{"compound": "rhombohedral sodium indate", "space_group": "R-3m", "method": "HSE06@PBE", "calculated E_g [eV]": 2.22, "lab value": "NaInO2 (rhombohedral delafossite, R-3m): band gap = 3.9 eV (powder, diffuse reflectance spectroscopy)"}
{"compound": "Bi2Se2Te", "system": "nanosheet", "method": "HSE06 hybrid DFT", "IP [eV]": 6.27}
{"compound": "monoclinic KLaSiS4", "space_group": "P2_1/m", "system": "-0.5% strain applied along the [100] axis", "method": "HSE06@PBE", "calculated min. direct gap [eV]": 3.860}
{"compound": "monoclinic SnSSe", "space_group": "Cm", "method": "PBE+D3(BJ)", "orientationally averaged effective hole mass (harmonic average) [m_e]": 0.561}
{"compound": "tetragonal LiLaSn2O6", "space_group": "I-42m", "method": "GGA-PBEsol", "crystal density [g/cc]": 6.296, "average nearest-neighbor distance ⟨d_NN⟩ [angstrom]": 2.128, "cell length a [angstrom]": 5.574, "cell parameter along the c axis [angstrom]": 8.137, "average distance from the Li site to its 20 nearest neighbors [angstrom]": 3.083}
{"compound": "orthorhombic InGaS2", "space_group": "I222", "method": "SevenNet-0 (machine-learned potential)", "formation enthalpy [eV/atom]": -0.45}
{"compound": "rhombohedral TiRuO3", "space_group": "R3c", "method": "PBE+U", "cell volume per atom [Å³ per atom]": 10.6}
{"compound": "monoclinic In4P3As", "space_group": "Cm", "method": "GFN1-xTB (tight binding)", "lowest zone-center optical phonon frequency (negative if imaginary) [cm⁻¹]": 32.76}
{"compound": "cubic Ba2ZrTiO6", "space_group": "Fm-3m", "system": "+1% strain applied along the [001] axis", "method": "GGA-PBEsol", "energy difference ΔE with respect to the unstrained lattice [meV/atom]": 1.029, "longitudinal stress in uniaxial tension (+) or compression (−) [GPa]": 2.604}
{"compound": "tetragonal ZnSn3O4", "space_group": "I4mm", "method": "PBE+D3(BJ)", "cell length a [angstrom]": 5.442, "cell parameter along the c axis [angstrom]": 9.211, "crystal density [g/cc]": 5.912, "average nearest-neighbor distance ⟨d_NN⟩ [angstrom]": 2.102, "minimum first-shell distance around Zn [angstrom]": 2.021, "distance from Zn to its farthest first-shell neighbor [angstrom]": 2.021}
{"compound": "hexagonal zirconium nitride", "space_group": "P-6m2", "method": "GGA-PBE", "crystal density [g/cc]": 7.074, "average nearest-neighbor distance ⟨d_NN⟩ [angstrom]": 2.321, "cell length a [angstrom]": 3.130, "cell parameter along the c axis [angstrom]": 2.912, "average distance from the Zr site to its 6 nearest neighbors [angstrom]": 2.321, "lab value": "ZrN (Fm-3m): density = 7.32 g/cm³ (theoretical density)"}
{"compound": "cubic MnZn", "space_group": "Pm-3m", "method": "GGA-PBE", "magnetic moment per atom [Bohr magnetons per atom]": 1.38}